tetragonal Al1 B1 Hf1 Ti2 [P4/mmm] / r²SCAN+SOC / formation enthalpy: -0.43 eV/atom
CrNi2Ag [P4/mmm], at 10 GPa / r²SCAN / a-axis lattice constant: 2.553 angstrom / unit-cell edge length c: 7.189 angstrom / theoretical density: 9.824 g cm⁻³ / ⟨d_NN⟩: 2.453 angstrom / smallest first-neighbour distance of silver: 2.553 angstrom / d_max from Ag to its first coordination shell: 2.682 angstrom
K2AgRhF6 [Fm-3m] / PBEsol / volume per atom: 15.7 Å^3/atom
InAl2P2Bi [Cm] / TASK / calculated minimum vertical band gap: 1.577 eV
tetragonal Pt2 Sc1 Zn1 [I4/mmm], -2.25% uniaxial strain along [100], other dimensions held / HSE06 (remark: without LO-TO splitting) / ω_max(Γ): 284 cm⁻¹
hexagonal Ge1 Ti1 Zr1 [P-62m] / LDA / volume per atom: 17.2 Å^3/atom
rhombohedral Cr1 V1 Zr2 [R-3m] / HISS (remark: doubtful) / volume per atom: 19.8 Å^3/atom
monoclinic Cu1 In1 Mg1 S1 Te2 [Cm] / MACE-MPA-0 (machine-learned potential) / v_t (polycrystal): 1.941 km s⁻¹ / Debye temperature (elastic): 211.2 K
Ba2BeN2 [I4/mmm] / PBEsol+D3(BJ) / volume per atom: 19.1 Å^3/atom
tetragonal Cs5 Cu1 O2 Te1 [P4/mmm] / r²SCAN (remark: doubtful) / low-frequency dielectric constant: 10.2
tetragonal titanium orthosilicate [I-4] / QSGW / calculated band gap: 9.09 eV
NaAgSe [Cmme] / r²SCAN (remark: doubtful: it relaxed to a cell whose proportions differ from the given one's by over 8%) / m_e*: 0.51 m_0
triclinic K2 Se3 Sn1 [P-1], -1.5% biaxial strain in the (001) plane, other dimensions held / r²SCAN (remark: without LO-TO splitting) / ω_max(Γ): 269 cm⁻¹
orthorhombic Ca1 La1 Si2 [Pmc21] / MACE-MPA-0 (machine-learned potential) / volume per atom: 24.5 Å^3/atom
Cd5SeTe4 [R3m] / PBEsol / calculated minimum vertical band gap: 0.347 eV [experiment: Cd5SeTe4 (alloy, F-43m): band gap = 1.43 eV (photoluminescence)]
α-rhombohedral boron, +0.75% uniaxial strain along [11-20] / PET-OMAD-S (machine-learned potential) / ΔE vs. the undeformed cell: 0.539 meV/atom / uniaxial stress σ (positive in tension): 3.237 GPa